With vdW-DF3-opt1, we obtain for hexagonal Ni2Ge (space group P6_3/mmc, hexagonal) (-0.5% (11-20) biaxial strain) a computed band-gap energy of 0.00 eV.

Calculations on monoclinic FePS (space group P2_1/c, monoclinic) with r²SCAN+rVV10 yield a computed band-gap energy of 0.69 eV. Measurements on FePS (P21/c) find a band gap of 0.25 eV (arsenopyrite type, ceramic, thermal gap, from data above 500 K, resistivity versus temperature).

Calculations on In2SnS5 (space group P1) (on the lattice of In2SnSe5) with hybrid DFT (HSE06) yield a computed direct gap Eg,dir of 2.415 eV.

With DFT (PBEsol), we obtain for ZrVRu2 (space group P4/mmm) a net spin moment of 0.15 Bohr magnetons per atom.

Calculations on monoclinic KNaH4N2 (space group Pm, monoclinic) with SCAN+rVV10 (remark: doubtful: the cell isn't fully relaxed) yield an atomic volume of 11.6 Å³ per atom.

With DFT (r2SCAN), we obtain for tetragonal Sr2NbO4 (space group I4/mmm, tetragonal) (at 20 GPa) an atomic volume of 13.1 Å³ per atom.

Calculations on ScTiCuGa (space group P4mm) with DFT (PBEsol) yield a DOS near EF (about ±0.2 eV) of 0.990 states/eV per atom, a mean magnitude of the group velocity on the Fermi surface of 1.771 10⁵ m/s, an isotropic shear modulus μ (Hill approximation) of 39.80 GPa, a Young's modulus (Voigt–Reuss–Hill average) of 106.6 GPa, an elastic stiffness coefficient c11 of 135.1 GPa and an elastic stiffness coefficient c12 of 84.72 GPa.

Calculations on LiNbO3-type TiFeO3 with MS1 (remark: doubtful: it includes the strain energy of another functional's geometry) yield a formation enthalpy of -2.34 eV per atom. When TiFeO3 (ilmenite, R-3) is measured, the formation enthalpy is -288.5 kcal/mol, or -2.502 eV/atom.

Calculations on rhombohedral Sn3AsO4F3 (space group R3, rhombohedral) with DFT (PBEsol) yield an atomic volume of 18.1 Å³ per atom.

With MACE-MPA-0 (machine-learned potential), we obtain for cubic RuAl (space group P2_13, cubic) an atomic volume of 13.9 Å³ per atom. In experiments on RuAl (Pm-3m), the volume is 13.39 Å³/atom (diffraction).

Calculations on orthorhombic NbTi2MoB4 (space group Amm2, orthorhombic) with PET-MAD-S 1.6 (machine-learned potential) yield an isotropic shear modulus μ (Hill approximation) of 164.9 GPa, a Young's modulus (Voigt–Reuss–Hill average) of 390.9 GPa, a νH of 0.186, a longitudinal wave speed cL in a polycrystal of 8.182 km/s, a S-wave velocity of the polycrystalline material of 5.084 km/s and an elastic Debye temperature θD of 757.9 K.

Calculations on LaZn3Ga (space group I4mm) with r²SCAN+rVV10 yield a DOS near EF (about ±0.2 eV) of 0.373 states/eV per atom.

With PET-OMAD-S (machine-learned potential), we obtain for diamond-cubic Ge (space group Fd-3m) an isotropic shear modulus μ (Hill approximation) of 39.44 GPa, a Young's modulus (Voigt–Reuss–Hill average) of 97.97 GPa, an elastic stiffness coefficient c11 of 101.6 GPa, an elastic stiffness coefficient c12 of 44.11 GPa, an elastic stiffness coefficient c44 of 48.73 GPa and a νH of 0.242. Experiment gives it a shear modulus of 55.3 GPa, a Young's modulus of 128 GPa, a C11 of 129 GPa (single crystal, 300 K), a C12 of 48.3 GPa (single crystal, 300 K), a C44 of 66.8 GPa (diamond cubic, single crystal, 298 K, n-type, 45 ohm cm) and a Poisson's ratio of 0.28.

Calculations on tetragonal Cs2TlTaSe4 (space group I-42m, tetragonal) with rev-vdW-DF2 (remark: without LO-TO splitting) yield a highest-frequency Γ mode without LO–TO splitting of 266 cm⁻¹.

With rVV10, we obtain for monoclinic As2Te3 (-1% (001) biaxial strain) (remark: without LO-TO splitting) a highest-frequency Γ mode without LO–TO splitting of 182 cm⁻¹. As measured, unstrained As2Te3 (alpha, monoclinic, C2/m) has a highest zone-centre phonon of 200 cm⁻¹ (powder, 300 K, Raman spectroscopy).

Calculations on rhombohedral GaAl3AsSb3 (space group R3m, rhombohedral) with DFT (PBEsol) yield a computed direct gap Eg,dir of 0.195 eV.

Calculations on orthorhombic In3Ga2P4As (space group Imm2, orthorhombic) (-1.5% (001) biaxial strain) with DFT (PBEsol) yield an atomic volume of 23.3 Å³ per atom.

Calculations on rhombohedral GaAl4P3As2 (space group R3m, rhombohedral) with DFT-LDA yield a formation enthalpy of -0.51 eV per atom.

Calculations on monoclinic Rb2NaInI4 (space group P2/m, monoclinic) with r²SCAN+SOC (remark: doubtful: it includes the strain energy of another functional's geometry) yield a formation enthalpy of -1.45 eV per atom.

With PET-OMAD-S (machine-learned potential), we obtain for Na2CdSe2 (space group P3m1) a compression modulus of 28 GPa.

Calculations on tetragonal Pt4Pd3Si (space group I4/mmm, tetragonal) with DFT (r2SCAN) yield a lattice parameter along the a axis of 3.947 Å, a cell length c of 15.11 Å, a volumetric mass density of 15.91 g/cm³, an average nearest-neighbour interatomic distance of 2.689 Å, a shortest Pt nearest-neighbour distance of 2.657 Å and a longest Pt–X distance (X = first-shell neighbor) of 2.831 Å.

Calculations on hexagonal CrNiP (space group P-62m, hexagonal) with DFT (PBEsol) yield a DOS near EF (about ±0.4 eV) of 0.900 states/eV per atom, a spin polarisation near the Fermi level of -4.38 %, a Γ-point frequency of the computational cell's topmost phonon branch of 436.9 cm⁻¹ and a maximum atom-resolved spin moment of 0.998 μ_B.

Calculations on rhombohedral Hg7Se6Te (space group R3m, rhombohedral) with SevenNet-0+D3(BJ) (machine-learned potential) (remark: without LO-TO splitting) yield a highest-frequency Γ mode without LO–TO splitting of 171 cm⁻¹.

With BEEF-vdW, we obtain for monoclinic Nb10SnPb (space group C2/m, monoclinic) (uniaxial ε_[100] = -2.25%, ε⊥ = 0) a computed band-gap energy of 0.00 eV.